Experimentally, C6H8N2O3 (C2/c) at ambient pressure has a volume of 9.15 Å³/atom (120 K, diffraction). At the r²SCAN+rVV10 level, monoclinic C₆H₈N₂O₃ (C2/c) (at 6 GPa) shows an average volume per atom of 7 A^3/atom.